We ran PET-MAD-S 1.6 (machine-learned potential) on titanium nitride ((001) in-plane biaxial strain of +3%) and found that its cell volume per atom is 10.0 A^3/atom. In experiments on unstrained TiN (Fm-3m), the volume is 9.49 Å³/atom (diffraction).

We ran revPBE on BaTi2SnO6 (P4/mmm) (on the lattice of PbTi2SnO6) and found that its computed bandgap is 1.40 eV.

When WMoO6 (P4mm) (at 3 GPa) is calculated with LDA (remark: doubtful: the gap is so narrow that the bands may be crossed or inverted), the computed minimum direct band gap is 0.136 eV.

When alpha-quartz germanium dioxide (uniaxially strained by +1.5% along [11-20], zero transverse strain) is calculated with MACE-MPA-0 (machine-learned potential), the strain-induced change in total energy is 0.621 meV per atom and the uniaxial stress (+ tensile, − compressive) is 0.931 GPa.

When Mg2Co3Ni3C2 (P-4m2) is calculated with SCAN (remark: doubtful: a missing or small moment may come from starting with too little spin, or none), the electronic DOS in a window of about ±0.2 eV centered on the Fermi energy is 0.601 states/eV per atom.

When CrNaSe2 (C2/m) (pressure: 1 GPa) is calculated with PBE (remark: not the ground state), the distance from sodium to the furthest atom in its first coordination sphere is 2.966 Å and the volume change is -2.012 %.

When BaPbTi2O6 (Amm2) (on the lattice of BaPbSn2O6) is calculated with PBEsol, the CBM effective mass is 1.25 m0.

When VMnAsP (P3m1) is calculated with PBEsol, the formation enthalpy is -0.55 eV atom⁻¹.

We ran mBJ on Ta2LuYO8 (C2) ((001) in-plane biaxial strain of -1.2%) and found that its CBM effective mass is 2.06 m0.

We ran PBEsol on BaCaTi2O6 (P4/mmm) and found that its lowest optical-branch frequency at the BZ center (negative for an imaginary mode) is -132.7 cm-1, its average high-frequency dielectric constant is 6.543, its directionally averaged long-wavelength refractive index is 2.558 and its linear birefringence (e-ray index minus o-ray index) is 0.008.

We ran PBE+SOC on rutile hafnium oxide (P42/mnm) and found that its computed minimum direct band gap is 3.884 eV. Measurements on HfO2 (phase not stated) find a smallest direct gap of 5.9 eV.

We ran HSE06@PBE on MoW2O9 (P-3m1) and found that its computed minimum direct band gap is 2.119 eV.

We ran optB86b-vdW on IrCo2RuSi8 (Pmmm) and found that its electronic DOS in a window of about ±0.4 eV centered on the Fermi energy is 0.376 states/eV per atom.

We ran PBE on RhNaO2 (Fd-3m) (remark: without LO-TO splitting) and found that its highest optical phonon frequency at Γ is 506 cm-1.

We ran PBEsol on ilmenite-type lithium niobate ((0001) in-plane biaxial strain of -0.75%) and found that its strain component in the direction normal to (0001) is 0.265 %.

We ran WC on In2Pd3Ag3Au2 (Pm) (ordered, space group Pm, 58% unlike pairs) (remark: doubtful: it includes the strain energy of another functional's geometry) and found that its ΔE relative to the Pm ordered structure (67% unlike pairs) is 5.837 meV per atom.

When Zn2SeTe (R3m) is calculated with Stillinger-Weber (force field), the cell volume per atom is 25.6 A^3/atom.

When WTiO5 (Pmc21) ((001) in-plane biaxial strain of -2%) is calculated with PBE, the distance from tungsten to the furthest atom in its first coordination sphere is 1.944 Å and the strain component in the direction normal to (001) is 0.739 %.

We ran PET-OMat-S (machine-learned potential) on GaTlCo4Re2 (R-3m) (remark: not the ground state) and found that its bulk modulus B is 172 GPa.

We ran PBEsol on double perovskite InAgCs2F6 (ε_[001] = -1.5%, uniaxial) and found that its CBM effective mass is 0.42 m0.

We ran PBE on InAlNb6 (Pm-3) and found that its cell volume per atom is 18.2 A^3/atom.

We ran HSE06@PBE on Li2NbBiO6 (R3) (+2% uniaxial strain along [0001], other dimensions held) and found that its computed minimum direct band gap is 3.100 eV.

We ran PET-OMAD-S+D3(BJ) (machine-learned potential) on Ga7P4Sb3 (Cm) (Cm order with 48% unlike pairs) and found that its cell volume per atom is 22.6 A^3/atom.

We ran rev-vdW-DF2 on SnPbS2 (Pmn21) and found that its cell volume per atom is 25.5 A^3/atom.